With HISS, we obtain for Mg on the Zr site in zirconium monosulfide (space group P4/nmm, tetragonal) (substituted fraction x = 1/16) a near-Fermi-level density of states (DOS, window half-width ≈ 0.4 eV) of 0.386 states/eV per atom.
With DFT-PBEsol, we obtain for Co3Rh2Ru2 (space group Cm, monoclinic) a near-Fermi-level density of states (DOS, window half-width ≈ 0.4 eV) of 1.247 states/eV per atom, a spin polarisation of the electronic states near the Fermi level of -22.53 % and a largest on-site spin moment of 1.805 μ_B.
Calculations on a neutral Si vacancy (next to 1 Mo, 1 Nb, 5 Si and 3 W) in MoWNb2Si8 (space group Cmm2, orthorhombic) (calculated in a cell of 36 atoms) with DFT-HSE06 yield a near-Fermi-level density of states (DOS, window half-width ≈ 0.4 eV) of 0.249 states/eV per atom.
With DFT-r2SCAN, we obtain for GaIr4Y2Ge3 (space group P-4m2, tetragonal) a near-Fermi-level density of states (DOS, window half-width ≈ 0.4 eV) of 0.487 states/eV per atom.
With r²SCAN+SOC, we obtain for a neutral Sr vacancy in GaZn3Sr (space group I4mm, tetragonal) (calculated in a cell of 25 atoms) a near-Fermi-level density of states (DOS, window half-width ≈ 0.4 eV) of 0.415 states/eV per atom.
With DFT-PBEsol, we obtain for a neutral Al-on-Fe antisite (next to 6 Fe) in AlCoFe7Nb3 (space group P3m1, trigonal) (calculated in a cell of 36 atoms) (remark: not the ground state) a near-Fermi-level density of states (DOS, window half-width ≈ 0.4 eV) of 1.125 states/eV per atom, a spin polarisation of the electronic states near the Fermi level of 0.52 %, a total spin moment ms of the cell of 20.21 μ_B and a largest on-site spin moment of 1.373 μ_B.
Calculations on W on the Mo site (next to 2 Mo, 6 Si and 4 Ta) in TaMo2TiSi4 (space group Pmm2, orthorhombic) (substituted fraction x = 1/8) with DFT-PBEsol yield a near-Fermi-level density of states (DOS, window half-width ≈ 0.4 eV) of 0.484 states/eV per atom.
Calculations on Cr3TiC2N2 (space group C2/m, monoclinic) with mBEEF yield a near-Fermi-level density of states (DOS, window half-width ≈ 0.4 eV) of 0.460 states/eV per atom.
With DFT-HSE06, we obtain for Hf on the Y site in Al3AuY3Ge2 (space group P31m, trigonal) (substituted fraction x = 1/9) a near-Fermi-level density of states (DOS, window half-width ≈ 0.4 eV) of 0.353 states/eV per atom.
Calculations on Ni substituting for Ge (site 1 of 2) in Pd2Ge (space group P31m) (1 in 9) with HISS yield a near-Fermi-level density of states (DOS, window half-width ≈ 0.4 eV) of 0.215 states/eV per atom, a spin polarisation of the electronic states near the Fermi level of -0.06 %, a total spin moment ms of the cell of 2.001 μ_B and a largest on-site spin moment of 1.708 μ_B.
With DFT-r2SCAN, we obtain for Ba2CaRuO6 (space group I4/m) (remark: not the ground state) a near-Fermi-level density of states (DOS, window half-width ≈ 0.4 eV) of 0.339 states/eV per atom, a spin polarisation of the electronic states near the Fermi level of 97.12 % and a largest on-site spin moment of 1.399 μ_B.
Calculations on L12 Fe3Ga (space group Pm-3m) with DFT-PBEsol yield a near-Fermi-level density of states (DOS, window half-width ≈ 0.4 eV) of 0.693 states/eV per atom, a spin polarisation of the electronic states near the Fermi level of -14.73 %, an arithmetic mean of the Voigt and Reuss shear moduli of 65.84 GPa, a Hill-averaged Young's modulus of 177.1 GPa, a c11 of 217.8 GPa and a c12 of 176.2 GPa.
With DFT-HSE06, we obtain for Ca on the Sr site in Cu3Sr2O5 (space group Cmmm, orthorhombic) (substituted fraction x = 1/8) a near-Fermi-level density of states (DOS, window half-width ≈ 0.4 eV) of 0.209 states/eV per atom.
Calculations on Sc substituting for Ta in TaNb2MoS8 (space group P-6m2) (1 in 4) with rVV10 yield a near-Fermi-level density of states (DOS, window half-width ≈ 0.4 eV) of 0.462 states/eV per atom, a spin polarisation of the electronic states near the Fermi level of -4.13 % and a largest on-site spin moment of 0.220 μ_B.
Calculations on As on the N site (site 1 of 2) in Nb3CN2 (space group P2_1, monoclinic) (substituted fraction x = 1/8) with DFT-r2SCAN yield a near-Fermi-level density of states (DOS, window half-width ≈ 0.4 eV) of 0.361 states/eV per atom.
Calculations on PdCu4Sb (space group F-43m) with rev-vdW-DF2 yield a near-Fermi-level density of states (DOS, window half-width ≈ 0.4 eV) of 0.416 states/eV per atom.
With optB88-vdW, we obtain for In substituting for Zn in Mn2RuZnN (space group P4/mmm) (1 in 8) a near-Fermi-level density of states (DOS, window half-width ≈ 0.4 eV) of 0.727 states/eV per atom, a total spin moment ms of the cell of 0.001 μ_B and a largest on-site spin moment of 2.209 μ_B.
Calculations on a neutral Ni-on-Pd antisite in AlNiPdRh (space group F-43m, cubic) (calculated in a cell of 32 atoms) with OFR2 yield a near-Fermi-level density of states (DOS, window half-width ≈ 0.4 eV) of 0.998 states/eV per atom, a spin polarisation of the electronic states near the Fermi level of -52.02 %, a total spin moment ms of the cell of 7.826 μ_B and a largest on-site spin moment of 0.718 μ_B.
With DFT-HSE06, we obtain for NiAs-type CuSn (space group P6_3/mmc, hexagonal) a near-Fermi-level density of states (DOS, window half-width ≈ 0.4 eV) of 0.271 states/eV per atom.
Calculations on ZnIr6Ti5 (space group C2/m, monoclinic) with optPBE-vdW yield a near-Fermi-level density of states (DOS, window half-width ≈ 0.4 eV) of 0.703 states/eV per atom.
With OFR2, we obtain for thulium trihydride (space group P6_3/mmc, hexagonal) a near-Fermi-level density of states (DOS, window half-width ≈ 0.4 eV) of 0.591 states/eV per atom, a spin polarisation of the electronic states near the Fermi level of -91.03 % and a largest on-site spin moment of 1.749 μ_B.
With r²SCAN+rVV10, we obtain for a neutral Cu-on-Ni antisite in Ni3Cu3S8 (space group R-3m) (28-atom cell) a near-Fermi-level density of states (DOS, window half-width ≈ 0.4 eV) of 0.630 states/eV per atom.
Calculations on Bi on the Co site in C15 Co2Nb (substituted fraction x = 1/16) with DFT-HSE06 yield a near-Fermi-level density of states (DOS, window half-width ≈ 0.4 eV) of 0.724 states/eV per atom.
With DFT-r2SCAN, we obtain for NpIr2 (space group Fd-3m) a near-Fermi-level density of states (DOS, window half-width ≈ 0.4 eV) of 1.106 states/eV per atom, a spin polarisation of the electronic states near the Fermi level of 44.67 % and a largest on-site spin moment of 3.595 μ_B. When it is measured, the ordered moment is 0.6 μB (polycrystal, for Np, 237Np Mössbauer hyperfine field).